When MoNb2V3 (#166) (-1% biaxial strain parallel to (0001)) is calculated with LDA (VWN) (remark: doubtful: the average over energy may be far from the value at the Fermi level itself, and can even change the other way), the density of states within about 0.2 eV of the Fermi level is 0.827 states/eV per atom.

When Co3V2 (#63) is calculated with DFT-r2SCAN, the density of states within about 0.2 eV of the Fermi level is 0.961 states/eV per atom, the shear modulus (Hill average) is 67.98 GPa, the Young's modulus (Hill average) is 186.5 GPa, the Poisson's ratio (Hill average) is 0.371, the longitudinal speed of sound in a polycrystal is 6.347 km/s and the transverse speed of sound in a polycrystal is 2.872 km/s.

When Pt7Cu (Fm-3m) is calculated with PBEsol+SOC, the density of states within about 0.2 eV of the Fermi level is 1.272 states/eV per atom.

When HHoTe (#187) is calculated with DFT (LDA) (remark: not the ground state), the density of states within about 0.2 eV of the Fermi level is 5.298 states/eV per atom, the mean Fermi velocity is 0.272 10⁵ m/s, the spin polarisation near the Fermi level is -97.66 % and the largest spin moment on one atom is 3.739 μB.

We ran r2SCAN+rVV10 on AuHf5Pt4 (#123) and found that its density of states within about 0.2 eV of the Fermi level is 0.806 states/eV per atom.

We ran HSE12s on CNSi2Ti4 (#164) and found that its density of states within about 0.2 eV of the Fermi level is 0.292 states/eV per atom, its shear modulus (Hill average) is 142.9 GPa, its Young's modulus (Hill average) is 346.2 GPa, its elastic constant C11 is 356.1 GPa, its elastic constant C12 is 100.4 GPa and its elastic constant C13 is 122.0 GPa.

We ran DFT-HSE06 on CsMoO6Se (#149) (same cell size and shape as CsMoTeO6) and found that its density of states within about 0.2 eV of the Fermi level is 0.124 states/eV per atom.

When AlB2-type B2Nb (#191) is calculated with SCAN, the density of states within about 0.2 eV of the Fermi level is 0.336 states/eV per atom and the mean Fermi velocity is 8.389 10⁵ m/s.

We ran DFT-HSE06 on As (#221) and found that its density of states within about 0.2 eV of the Fermi level is 0.349 states/eV per atom and its mean Fermi velocity is 18.91 10⁵ m/s.

We ran DFT-HSE06 on GeLaZn (#194) (same cell size and shape as CaZnGe) and found that its density of states within about 0.2 eV of the Fermi level is 0.684 states/eV per atom, its shear modulus (Hill average) is 58.52 GPa, its Young's modulus (Hill average) is 144.2 GPa, its elastic constant C11 is 191.3 GPa, its elastic constant C12 is 37.56 GPa and its elastic constant C13 is 68.29 GPa.

When AgNaO4Zn3 (#8) is calculated with DFT-PBEsol, the density of states within about 0.2 eV of the Fermi level is 0.064 states/eV per atom.

When Ta3Ti2W3 (#71) is calculated with vdW-DF-cx, the density of states within about 0.2 eV of the Fermi level is 1.085 states/eV per atom.

When C4Ti3V3 (#156) is calculated with DFT-PBEsol, the density of states within about 0.2 eV of the Fermi level is 0.499 states/eV per atom, the spin polarisation near the Fermi level is 0.26 % and the largest spin moment on one atom is 0.458 μB.

We ran MN15-L on In3P2As (I4/mmm) and found that its density of states within about 0.2 eV of the Fermi level is 0.490 states/eV per atom.

When BGaZr2 (#166) (+1% biaxial strain parallel to (11-20)) is calculated with DFT-PBEsol, the density of states within about 0.2 eV of the Fermi level is 0.492 states/eV per atom, the mean Fermi velocity is 4.372 10⁵ m/s, the energy relative to the unstrained cell is 2.303 meV/atom and the mean in-plane stress, positive in tension is 2.122 GPa.

We ran r2SCAN+rVV10 on Al3Fe2Pt (#123) (uniaxial strain ε = +2% along [100]) and found that its density of states within about 0.2 eV of the Fermi level is 0.527 states/eV per atom, its spin polarisation near the Fermi level is -50.41 % and its largest spin moment on one atom is 0.336 μB.

We ran DFT-r2SCAN on Al5AuMoNb (#25) and found that its density of states within about 0.2 eV of the Fermi level is 0.312 states/eV per atom, its shear modulus (Hill average) is 94.56 GPa, its Young's modulus (Hill average) is 234.4 GPa, its Poisson's ratio (Hill average) is 0.239, its longitudinal speed of sound in a polycrystal is 6.308 km/s and its transverse speed of sound in a polycrystal is 3.692 km/s.

When Pt5ZnAl2 (Cmmm) (on the lattice of Ni5ZnAl2) is calculated with DFT-HSE06, the density of states within about 0.2 eV of the Fermi level is 0.089 states/eV per atom.

We ran DFT-PBEsol on Mg3Y3RhAgCu (P-6) (remark: doubtful) and found that its density of states within about 0.2 eV of the Fermi level is 0.820 states/eV per atom.

When AlMg2Ni2 (#71) (+6.75% shear, axes [001] and [100]) is calculated with DFT-PBEsol, the density of states within about 0.2 eV of the Fermi level is 0.436 states/eV per atom, the energy relative to the unstrained cell is 10.30 meV/atom and the shear stress is 3.234 GPa.

When AgAl2Ni (#225) is calculated with DFT-r2SCAN, the density of states within about 0.2 eV of the Fermi level is 0.220 states/eV per atom and the mean Fermi velocity is 11.26 10⁵ m/s.

We ran WC on CSi2Sn (#40) and found that its density of states within about 0.2 eV of the Fermi level is 0.302 states/eV per atom.

When ordered ScIn0.8Ga0.2 (#123) is calculated with OFR2, the density of states within about 0.2 eV of the Fermi level is 0.877 states/eV per atom.

When CoSn (#12) is calculated with DFT-PBEsol, the density of states within about 0.2 eV of the Fermi level is 0.765 states/eV per atom, the shear modulus (Hill average) is 71.87 GPa, the Young's modulus (Hill average) is 183.6 GPa, the Poisson's ratio (Hill average) is 0.277, the longitudinal speed of sound in a polycrystal is 5.006 km/s and the transverse speed of sound in a polycrystal is 2.780 km/s.

We ran DFT-PBEsol on AuGa2Zn (#63) (same cell size and shape as CuZnGa2) and found that its density of states within about 0.2 eV of the Fermi level is 0.221 states/eV per atom.

We ran MS-PBEl on Ba2IrN6 (#225) (same cell size and shape as Ba2IrO6) and found that its density of states within about 0.2 eV of the Fermi level is 1.314 states/eV per atom.

When Pt2Se3 (#63) is calculated with rev-vdW-DF2, the density of states within about 0.2 eV of the Fermi level is 0.288 states/eV per atom.

When L12 Fe3Ge (parallel (FM) spin order) is calculated with DFT-HSE06, the density of states within about 0.2 eV of the Fermi level is 0.232 states/eV per atom, the spin polarisation near the Fermi level is -1.77 % and the largest spin moment on one atom is 2.817 μB. In the lab, Fe3Ge (Pm-3m) shows an ordered moment of 2.2 μB (for Fe, by magnetisation measurements).

We ran MS2 on Nb2ReSe4Te2 (#156) and found that its density of states within about 0.2 eV of the Fermi level is 0.866 states/eV per atom.

When Cu5GaAl4 (P4/mmm) is calculated with LAK (remark: doubtful), the density of states within about 0.2 eV of the Fermi level is 0.206 states/eV per atom.

We ran BEEF-vdW on CuNZr3 (#63) and found that its density of states within about 0.2 eV of the Fermi level is 0.715 states/eV per atom.

When Ge2Hf2Ta (#127) is calculated with DFT-r2SCAN, the density of states within about 0.2 eV of the Fermi level is 0.345 states/eV per atom.